When C15 PuNi$_{2}$ is calculated with DFT (r2SCAN), the volume is 14.9 A^3/atom. Experiment gives it a volume of 15.29 Å³/atom (diffraction). We ran vdW-DF3-opt1 on Y5SbBi4 (I4/m) and found that its volume is 30.2 A^3/atom.